First-principles data

rock-salt lithium fluoride, at 6 GPa; GGA-PBEsol (remark: without LO-TO splitting); highest-frequency Γ mode without LO–TO splitting: 366 cm⁻¹; vs experimental value: LiF (Fm-3m) at ambient pressure: highest zone-centre phonon = 305.2 cm⁻¹
LaNbSe4 (C2/c); SevenNet-0 (machine-learned potential) (remark: without LO-TO splitting); highest-frequency Γ mode without LO–TO splitting: 262 cm⁻¹
TiSiC2 (P-4m2); PET-MAD-S 1.6 (machine-learned potential) (remark: without LO-TO splitting); highest-frequency Γ mode without LO–TO splitting: 751 cm⁻¹
Si₂GeSn (Pmm2, #25), +2.25% biaxial strain in the (001) plane; GGA-PBEsol (remark: without LO-TO splitting); highest-frequency Γ mode without LO–TO splitting: 426 cm⁻¹
zinc-blende AlAs (F-43m); PBE+D3 (remark: without LO-TO splitting); highest-frequency Γ mode without LO–TO splitting: 351 cm⁻¹; vs experimental value: highest zone-centre phonon = 363 cm⁻¹ (zinc blende, Raman)
NaCl-type potassium bromide, at 1.5 GPa; PET-OMAD-S (machine-learned potential) (remark: without LO-TO splitting); highest-frequency Γ mode without LO–TO splitting: 132 cm⁻¹; vs experimental value: KBr (Fm-3m): highest zone-centre phonon = 115 cm⁻¹ (film, far-infrared transmission)
zinc-blende aluminum phosphide (F4̄3m, #216); WC (remark: without LO-TO splitting); highest-frequency Γ mode without LO–TO splitting: 435 cm⁻¹; vs experimental value: zone-centre TO phonon = 13.2 THz, or 440.3 cm⁻¹
Al2NP (Pmc21); PET-OMat-S (machine-learned potential) (remark: without LO-TO splitting); highest-frequency Γ mode without LO–TO splitting: 642 cm⁻¹
Al₃AgCo (P3m1, #156); MACE-MPA-0 (machine-learned potential) (remark: without LO-TO splitting); highest-frequency Γ mode without LO–TO splitting: 360 cm⁻¹
rock-salt HfN (Fm-3m); GGA-PBEsol (remark: without LO-TO splitting); highest-frequency Γ mode without LO–TO splitting: 511 cm⁻¹
CuSrP (P6₃/mmc, #194); LDA (remark: without LO-TO splitting); highest-frequency Γ mode without LO–TO splitting: 287 cm⁻¹
WTiN₂ (P6̄m2, #187), on the lattice of HfWN2; PET-OMat-S (machine-learned potential) (remark: without LO-TO splitting); highest-frequency Γ mode without LO–TO splitting: 539 cm⁻¹